Simulation summary

MnCoNi2Te8 [C2/m]; rVV10 (remark: not the ground state); volume 24.7 Å³/atom
Li3YAs2 [P-3m1]; DFT-r2SCAN; volume 17.4 Å³/atom
Ba₃W₂N₆ [I4/mmm]; SevenNet-l3i5 (machine-learned potential); volume 17.4 Å³/atom
PtNi₄Al₅ [P4/mmm]; DFT-HSE06; volume 12.3 Å³/atom
Ca₃Si₅ [P6̄2m]; DFT-PBEsol; volume 21.4 Å³/atom
Mg₆Al₂N [Fm3̄m]; DFT (LDA); volume 17.7 Å³/atom
WSi₅C₆ [P3m1]; DFT (LDA); volume 10.6 Å³/atom
CaZr₂Pd₂ [I4/mmm]; DFT-HSE06; volume 23.2 Å³/atom
HfOS [P4/nmm]; MS0; volume 13.3 Å³/atom
Sc3Ru2Cu [P4/mmm]; DFT-PBEsol; volume 16.1 Å³/atom
Hf₄CuZn [P4/mmm]; DFT-PBEsol; volume 18.6 Å³/atom
Ga3Al2BAs6 [P3m1]; PET-OMAD-S (machine-learned potential); volume 21.2 Å³/atom
AgGaSe₂ [R3̄m]; DFT-PBEsol; volume 19.6 Å³/atom; vs observed: AgGaSe2 (I-42d): volume 24.26 Å³/atom (diffraction)
Ba2MoCuN [P4/mmm]; MACE-MPA-0 (machine-learned potential); volume 26.7 Å³/atom
Ti2Sn [P63/mmc]; DFT-HSE06; volume 17.9 Å³/atom; vs observed: volume 17.81 Å³/atom (diffraction)
GaY₂ScN₄ [Cm]; DFT-PBEsol; volume 12.6 Å³/atom
NbGa3 [I4/mmm], +0.8% uniaxial strain along [001]; r2SCAN+rVV10; volume 15.7 Å³/atom; vs observed: unstrained NbGa3 (I4/mmm): volume 15.65 Å³/atom (293 K, diffraction)
RbLaSnBr6 [P312], -1% biaxial strain in the (11-20) plane; PET-OMat-S (machine-learned potential); volume 43.5 Å³/atom
Ti₂MoNi [Cmmm]; DFT-r2SCAN; volume 14.6 Å³/atom
MgPdCuGe [F-43m]; DFT-PBEsol; volume 14.5 Å³/atom
PdCu₂ [C2/m]; MACE-MPA-0 (machine-learned potential); volume 13.2 Å³/atom
SrMgIn2Al [I-4m2]; PET-OMAD-S (machine-learned potential); volume 25.7 Å³/atom
ScZr2N [Cmmm]; DFT (LDA); volume 17.2 Å³/atom
YTl₂InCl₆ [R3]; PET-OMat-S (machine-learned potential); volume 35.3 Å³/atom